Simulation summary

| compound | space group | case | method | remark | volume per atom [Å³ per atom] | expt. |
|---|---|---|---|---|---|---|
| Ge1 Ni2 Si1 Zr2 | P4mm | - | r2SCAN-L | - | 16 | - |
| Co1 Fe2 | I4/mmm | under 12 GPa pressure | AM05 | - | 10 | - |
| Ag1 Hg2 Mg2 Zn1 | C2/m | - | DFT-HSE06 | - | 20 | - |
| ScAg2Al3 | P6/mmm | - | DFT-PBEsol | - | 18 | - |
| Ge1 Ni1 O3 | R3c | - | DFT-HSE06 | not the ground state | 9 | - |
| Hg2 Mg1 S6 Zn3 | P3m1 | - | PET-OMAD-S+D3(BJ) (machine-learned potential) | - | 21 | - |
| Al2 Ga1 N6 Sc3 | P3m1 | - | rev-vdW-DF2 | - | 13 | - |
| Ba3 Sr1 | Cmmm | - | DFT-HSE06 | - | 64 | - |
| BaMg3Te4 | P63/mmc | - | optB88-vdW | - | 31 | - |
| CaMgSi | P63mc | - | PET-OMAD-S (machine-learned potential) | - | 22 | CaMgSi (Pnma): volume = 22.68 Å³/atom (100 K, diffraction) |
| Co1 Mo1 Ta2 | P4/mmm | - | EAM (force field) | - | 16 | - |
| B1 N3 Zn3 | P4/mmm | - | AM05 | - | 10 | - |